First-principles data

Compound, Symmetry, Functional, Result, measured
ZrSiS, P4/nmm, BLYP, longitudinal velocity of sound 6.58 km/s; transverse sound velocity 3.93 km/s; T_D 489 K, -
antifluorite Li₂Se, No. 225, r2SCAN0, formation energy -1.50 eV/atom, formation enthalpy -434.1 kJ/mol (298.15 K)
brucite Mg(OH)2, P-3m1, rev-vdW-DF2, shear modulus (isotropic average) 39.4 GPa; tensile modulus (isotropic) 94.0 GPa; isotropic Poisson ratio ν 0.193; elastic modulus C11 159 GPa; elastic modulus C12 44.4 GPa; elastic modulus C13 12.0 GPa, "shear modulus 35.8 GPa (Brillouin elastic constants), C11 156.7 GPa (brucite, trigonal, single crystal, 300 K, Brillouin scattering), C12 44.4 GPa (brucite (CdI2-type, trigonal), single crystal, 300 K, Brillouin spectroscopy), C13 12 GPa (brucite, trigonal, single crystal, 300 K, Brillouin scattering)"
rock-salt YS, Fm-3m, revPBE+D3, bulk modulus K 104 GPa, bulk modulus 93 GPa